First-principles data

Calculations on MnGeN2 (P3m1, No. 156) with SevenNet-0 (machine-learned potential) (remark: not the ground state) yield a lowest ω_opt(Γ) (< 0 if imaginary) of 89.32 1/cm. Calculations on BaSnF4 (P4/nmm, No. 129) with rev-vdW-DF2 yield a mean atomic volume of 17.4 A^3/atom. With PBEsol, we obtain for SnPbGe2 (Cm, No. 8) a density of states within about 0.4 eV of the Fermi energy of 0.147 states/eV per atom. With PBE, we obtain for O3-NaScO2 (R-3m) (remark: doubtful) a lowest ω_opt(Γ) (< 0 if imaginary) of 130.6 1/cm. Calculations on Ge4Sb2BrI (Cm, No. 8) with PET-MAD-S 1.6 (machine-learned potential) yield a K_0 of 32 GPa. Calculations on Cd3SeTe2 (Imm2, No. 44) with r2SCAN (remark: doubtful: it includes the strain energy of another functional's geometry) yield an enthalpy of formation of -0.62 eV atom⁻¹. Calculations on Ge2SbScO5 (P3m1, No. 156) with PBE yield a density of states within about 0.2 eV of the Fermi energy of 0.230 states/eV per atom. Calculations on NbMnCoAl (F-43m, No. 216) (-1.5% (001) biaxial strain) with PBEsol (remark: without LO-TO splitting) yield a highest Γ-point phonon frequency of 355 1/cm. Calculations on BiPS4 (Cmcm) with LAK yield a theoretical energy gap of 1.70 eV. With PBE, we obtain for RuNiSi4 (P4/mmm, No. 123) a lattice parameter a of 3.882 angstrom, a unit cell dimension c of 5.676 angstrom, a density of 5.282 g/cm³, an average nearest-neighbor distance ⟨d_NN⟩ of 2.375 angstrom, a minimum first-shell coordination distance d_min of Si of 2.360 angstrom and a distance from silicon to the furthest atom in its first coordination sphere of 2.991 angstrom. Calculations on RuNbO4 (Cmmm, No. 65) (+3.6% uniaxial deformation along [100]) with LDA yield a mean atomic volume of 10.9 A^3/atom. Calculations on In2Ga3P5 (R3m) with LDA (remark: doubtful: it includes the strain energy of another functional's geometry) yield an enthalpy of formation of -0.29 eV atom⁻¹. With bond-order (force field), we obtain for wurtzite CdSe (P6_3mc, No. 186) (-1% uniaxial deformation along [0001]) a lowest ω_opt(Γ) (< 0 if imaginary) of 60.38 1/cm. Calculations on YCoGe5 (P4/mmm, No. 123) with PBE yield a density of states within about 0.2 eV of the Fermi energy of 0.591 states/eV per atom. With PET-OMat-S (machine-learned potential), we obtain for MnFeIr3Ni3 (P-4m2) an elastic stiffness c44 of 140.8 GPa, a Hill-averaged Poisson ratio of 0.224, a longitudinal sound speed in the polycrystalline material of 4.666 km s⁻¹, a transverse wave speed c_T in a polycrystalline solid of 2.781 km s⁻¹ and an elastic Debye temperature θ_D of 394.4 K. With SevenNet-0+D3(BJ) (machine-learned potential), we obtain for Sr2HfTiO6 (Fm-3m) (-3.6% uniaxial strain along [001]) a mean atomic volume of 12.7 A^3/atom. With vdW-DF-C09, we obtain for HfPtS4 (P2/m) (remark: doubtful: it includes the strain energy of another functional's geometry) an enthalpy of formation of -1.14 eV atom⁻¹. Calculations on Ta6NbC7 (Immm, No. 71) (+2% (010) biaxial strain) with r2SCAN yield a distance from tantalum to the furthest atom in its first coordination sphere of 2.286 angstrom and a perpendicular strain ε_⊥ along the (010) normal of -0.612 %. Calculations on RbI (Fm-3m, No. 225) (lattice fixed to that of KI) with r2SCAN yield a theoretical energy gap of 4.76 eV. Experimentally, unstrained RbI (rocksalt, Fm-3m) has a band gap of 6.1 eV. With PBEsol, we obtain for AgLiNb2O6 (R3, No. 146) an enthalpy of formation of -2.25 eV atom⁻¹. Calculations on ordered Cd0.6Zn0.4O (R-3m, No. 166) with PBE yield a mean atomic volume of 12.1 A^3/atom. Calculations on cubic SrZrO3 with GW (G0W0@PBEsol) yield a theoretical lowest direct bandgap of 5.332 eV. With MACE-MPA-0 (machine-learned potential), we obtain for ordered Ta5Ge1.5Si1.5 (Fmm2, No. 42) a mean atomic volume of 16.2 A^3/atom. Calculations on a sheet of ScSbSeSTe (+2% biaxial strain in its plane) with LDA (remark: doubtful) yield a conduction band minimum below the vacuum level of 5.04 eV. With PET-OMat-S (machine-learned potential), we obtain for Mn2IrCo (C2/m) (remark: not the ground state) an enthalpy of formation of -0.03 eV atom⁻¹. With SevenNet-l3i5 (machine-learned potential), we obtain for Fe3Si (Pm-3n, No. 223) a Hill-averaged shear modulus G_H of 67.02 GPa, a Hill-averaged Young's modulus of 179.1 GPa, an elastic stiffness c11 of 363.4 GPa, an elastic stiffness c12 of 91.53 GPa, an elastic stiffness c44 of 39.95 GPa and a Hill-averaged Poisson ratio of 0.336. When Fe3Si (Fm-3m) is measured, the shear modulus is 88 GPa (experimental value quoted from Rausch and Kayser) and the Young's modulus is 203.07 GPa. Calculations on AlBAs2 (C2/m) with rev-vdW-DF2 yield a density of states within about 0.2 eV of the Fermi energy of 0.106 states/eV per atom. Calculations on NbMoAs4 (Cm, No. 8) (+2.4% uniaxial deformation along [010]) with PBE yield a density of states within about 0.2 eV of the Fermi energy of 0.502 states/eV per atom, a ΔE vs. the undeformed cell of 4.543 meV atom⁻¹ and a uniaxial stress σ (positive in tension) of 3.235 GPa. With r2SCAN, we obtain for Hf5NbN6 (P-3m1, No. 164) (-0.5% (0001) biaxial strain) a perpendicular strain ε_⊥ along the (0001) normal of 0.435 %. Calculations on Cs2GeCl6 (Fm-3m, No. 225) (-2.25% (001) biaxial strain, out-of-plane dimension fixed) with PET-MAD-S 1.6 (machine-learned potential) yield a lowest ω_opt(Γ) (< 0 if imaginary) of 71.93 1/cm. With PBE, we obtain for 2H-CuGaO2 a lowest ω_opt(Γ) (< 0 if imaginary) of 50.74 1/cm, a ⟨ε_∞⟩ of 5.797 and an isotropically averaged refractive index n(λ → ∞) of 2.408. Calculations on RbBe2BO3F2 (R32, No. 155) (lattice fixed to that of KBe2BO3F2) with r2SCAN+D3(BJ) yield an electron band mass of 0.53 mₑ.